Calculated properties

Formula	Space group	Case	Method	Remark	Result	expt.
Au2O	Pn-3m	-	DFT (PBEsol)	-	longitudinal speed of sound in a polycrystal 3.034 km/s; transverse speed of sound in a polycrystal 0.427 km/s; elastic Debye temperature 56.44 K	-
orthorhombic Al4GaAs5	Imm2	-	r²SCAN+D3(BJ)	doubtful: it includes the strain energy of another functional's geometry	formation energy -0.57 eV/atom	-
Y3CoB7	Cmcm	-	DFT (PBE)	-	net magnetic moment 0.00 μB/atom	-
monoclinic W3NbS2Se6	Cm	-0.8% biaxial strain parallel to (001)	GFN1-xTB (tight binding)	-	energy relative to the unstrained cell 0.945 meV/atom; mean in-plane stress, positive in tension -1.122 GPa	-
trigonal Mg8S3Se3Te2	P3m1	-	DFT-LDA	without LO-TO splitting	highest zone-center phonon frequency 394 cm-1	-
HfV5CN5	P3m1	-3.6% biaxial strain in the (0001) plane	RPBE	-	calculated band gap 0.00 eV	-
ZrSSe	-	freestanding sheet	DFT (PBEsol)	-	formation energy -1.45 eV/atom	-
trigonal ZrPt4Se10	P-3m1	-	LAK	-	calculated band gap 0.00 eV	-
orthorhombic CoKO2	Cmme	+1% biaxial strain parallel to (110)	PET-OMat-S (machine-learned potential)	-	volume 15.1 Å³/atom	unstrained CoKO2 (P4/nmm): volume = 14.36 Å³/atom (diffraction)
orthorhombic tridymite (SiO2)	C2221	uniaxial strain ε = +0.8% along [100]	hybrid DFT (HSE06)	-	calculated smallest direct gap 7.320 eV	unstrained SiO2 (P42/mnm): optical gap = 8.75 eV (single crystal, 290 K, optical absorption threshold)
tetragonal CaTiO3	I4/mcm	+2.25% uniaxial strain along [100]	DFT (PBE)	-	lattice constant c 7.788 Å; density 3.895 g/cm³; mean distance to the nearest neighbour 2.057 Å; shortest distance from Ti to its first shell of neighbours 1.947 Å; longest distance from Ti to its first shell of neighbours 1.987 Å; mean transverse strain -0.518 %	unstrained CaTiO3 (Pnma): density = 4.05 g/cm³; unstrained CaTiO3 (tetragonal, I4/mcm): a = 5.498, c = 7.783 Å (high-temperature phase, between 1498 and 1634 K)
rhombohedral Cr3MnAg2O8	R3m	-	PBE+U	-	formation energy -1.67 eV/atom	-
β-BiI	C2/m	-	PBE+D3(BJ)	-	hole mass (harmonic mean over directions) 0.495 m_e	-
trigonal Al2Ga6P7As	P3m1	-	DFT (r2SCAN)	-	hole mass (harmonic mean over directions) 0.343 m_e	-
orthorhombic Ti3ZrO8	C222	uniaxial strain ε = +1.5% along [001]	DFT (PBEsol)	-	volume 12.1 Å³/atom	-
Hf2Zr2S3Se5	P3m1	-	DFT (r2SCAN)	-	mean electron effective mass 0.46 m_e	-